* RhPtB2 (I-4m2), pressurized to 4.5 GPa: PET-MAD-S 1.6 (machine-learned potential) volume 13.0 Å³/atom
* WNb7 (I4/mmm): DFT (PBEsol) volume 17.2 Å³/atom
* Nb6AlSn (Pm-3): OFR2 volume 17.7 Å³/atom
* SiO2 (I-42d), +3% uniaxial strain along [110]: PET-MAD-S 1.6+D3(BJ) (machine-learned potential) volume 15.0 Å³/atom [experiment: unstrained SiO2 (P3221): volume = 12.55 Å³/atom (diffraction)]
* PtSnS4 (P2/m): DFT (PBEsol) volume 19.9 Å³/atom
* wurtzite GaN, biaxial ε∥ = +1%, (10-10) plane: Tersoff (force field) volume 11.5 Å³/atom [experiment: unstrained GaN (P63mc): volume = 11.52 Å³/atom (diffraction)]
* CuNiTiSi2 (I-4m2): AM05 volume 12.9 Å³/atom
* Mg3GeO (Pm-3m): B3PW91 volume 14.9 Å³/atom
* ordered Sc0.75Al0.25N (I4/mmm), pressurized to 10 GPa: PET-OMat-S (machine-learned potential) volume 10.4 Å³/atom
* wurtzite ZnS, uniaxial strain ε = -1.5% along [1-100]: PET-OMAD-S+D3(BJ) (machine-learned potential) volume 18.6 Å³/atom [experiment: unstrained ZnS (P63mc): volume = 19.81 Å³/atom (diffraction)]
* AlRu2P (P4/mmm): DFT (PBEsol) volume 12.6 Å³/atom
* GaAl2B2P5 (Cm): vdW-DF3-opt1 volume 16.5 Å³/atom